compound & symmetry & case & observed & functional & remark & result \\
\hline
BaCaAuAs & F-43m & - & - & PET-OMAD-S (machine-learned potential) & without LO-TO splitting & highest-frequency Γ mode without LO–TO splitting 134 cm-1 \\
MoRh & P2/m & on the lattice of NbRh & - & DFT (r2SCAN) & - & lowest zone-centre optic mode frequency (negative when imaginary) 90.43 cm-1 \\
RuRh4Al5 & P4/mmm & - & - & SOGGA & - & ΔH$_f$ -1.0 eV atom⁻¹ \\
Si$_2$CN$_4$ & Aea2, No. 41 & (001) biaxial strain, ε = -1% & - & GFN1-xTB (tight binding) & - & V/N 14 Å³ per atom \\
BaCuSn & P6$_3$/mmc, No. 194 & - & - & hybrid DFT (HSE06) & without LO-TO splitting & highest-frequency Γ mode without LO–TO splitting 166 cm-1 \\
CaInAlCl$_5$F & P1, No. 1 & - & - & DFT-PBEsol & - & speed of sound (longitudinal, polycrystalline) 3.098 km s⁻¹; transverse wave speed c$_T$ in a polycrystalline solid 1.644 km s⁻¹; θ$_D$ from the mean sound velocity 186.1 K \\
MgZn3O4 & P3m1 & +2.25% uniaxial strain along [0001], other dimensions held & - & CHGNet 0.3.0 (machine-learned potential) & - & strain-induced change in total energy 3.129 meV per atom; uniaxial normal stress (compression negative) 3.661 GPa \\
bismuth oxyselenide (Bi$_2$O$_2$Se) & I4/mmm, No. 139 & +0.5% strain applied along the [100] axis & unstrained Bi2O2Se (tetragonal layered, I4/mmm): a = 3.88, c = 12.16 Å & DFT (r2SCAN) & - & c 12.27 Å; crystal density 9.417 g/cm3; average nearest-neighbor distance ⟨d$_{NN}$⟩ 2.512 Å; d$_{min}$(O–first shell) 2.316 Å; longest center-to-vertex distance in the O coordination polyhedron 2.322 Å; mean transverse strain ε$_{trans}$ -0.146 % \\
polonium(IV) oxide (PoO$_2$) & Fm-3m, No. 225 & (001) biaxial strain, ε = +1% & - & HISS+SOC & without LO-TO splitting & highest-frequency Γ mode without LO–TO splitting 488 cm-1 \\
TaZn$_5$ & P-62m, No. 189 & - & - & PET-MAD-S 1.6 (machine-learned potential) & - & ΔH$_f$ 0.1 eV atom⁻¹ \\
LiTaIrIn & F-43m, No. 216 & - & - & DD-RSH-CAM & - & theoretical electronic band gap 1.3 eV \\
Nb5Co & P2/m & - & - & hybrid DFT (HSE06) & - & V/N 16 Å³ per atom \\
Li2Lu2STe3 & C2 & - & - & DFT (r2SCAN) & - & average distance from the Lu site to its 4 nearest neighbors 2.801 Å \\
Ba$_2$ZnSn & Fm-3m, No. 225 & - & - & hybrid DFT (HSE06) & - & modulus of rigidity (Hill average) 18.88 GPa; Young's modulus (Voigt–Reuss–Hill average) 45.34 GPa; c$_{11}$ 46.16 GPa; c$_{12}$ 14.82 GPa; c$_{44}$ 21.38 GPa; Poisson's ratio (Hill) 0.201 \\
NiAs-type scandium monotelluride & - & (11-20) biaxial strain, ε = +1% & - & DFT (LDA) & - & near-Fermi-level density of states (DOS, window half-width ≈ 0.2 eV) 0.800 states/eV per atom; average band velocity magnitude at E$_F$ 3.153 10⁵ m/s; strain-induced change in total energy 2.113 meV per atom; mean biaxial stress (tension positive) 1.334 GPa \\
BaSr$_2$La$_3$N$_3$O$_3$ & Cm, No. 8 & - & - & vdW-DF2 & doubtful & harmonic mean of the directional hole effective masses 1.880 m₀ \\
Ti$_2$Ag$_3$ & C2/m, No. 12 & - & - & DFT-PBEsol & - & lowest zone-centre optic mode frequency (negative when imaginary) 115.1 cm-1 \\
AgSnF$_6$ & P-1, No. 2 & - & volume 14.73 Å³/atom (diffraction) & DFT (r2SCAN) & doubtful: two programs disagree under PBEsol & V/N 15 Å³ per atom \\
V$_3$W & Fm-3m, No. 225 & - & - & DFT (r2SCAN) & - & lowest zone-centre optic mode frequency (negative when imaginary) 203.6 cm-1; electron-phonon interaction constant lambda 0.861; conduction-electron mean free path at 300 K 3.379 nm \\
Na8Se3O & Pm-3m & - & - & DFT (r2SCAN) & - & m$_e$* 0.29 m₀ \\
Ag2MgSiO4 & I-42m & - & - & DFT (r2SCAN) & - & V/N 13 Å³ per atom \\
rock salt lead monotelluride & - & - & volume 33.60 Å³/atom (diffraction) & optB88-vdW & - & V/N 36 Å³ per atom \\
RbIn$_4$I$_5$ & I4/m, No. 87 & (001) biaxial strain, ε = +2.25% & - & hybrid DFT (HSE06) & - & cell parameter a 11.51 Å; c 7.087 Å; crystal density 4.169 g/cm3; average nearest-neighbor distance ⟨d$_{NN}$⟩ 3.499 Å; d$_{min}$(Rb–first shell) 3.544 Å; longest center-to-vertex distance in the Rb coordination polyhedron 3.769 Å \\
boron monoselenide (BSe) & R-3m, No. 166 & external pressure of 1.5 GPa & - & PBEsol on HSE06 bands + SOC & - & μ$_n$ (directional avg., T = 300 K) 529.4 cm² V⁻¹ s⁻¹; electron mobility (⊥ c, 300 K) 564.5 cm² V⁻¹ s⁻¹; c-axis electron mobility μ$_n$ (300 K) 459.3 cm² V⁻¹ s⁻¹; μ$_h$,ab (300 K) 312.6 cm² V⁻¹ s⁻¹ \\